lanthanum calcium oxyborate (space group Cm, no. 8)
functional: optB86b-vdW
B0: 100 GPa

calcite-type zinc carbonate
functional: DFT (LDA)
B0: 150 GPa
experimental value: bulk modulus = 124 GPa (compression equation of state)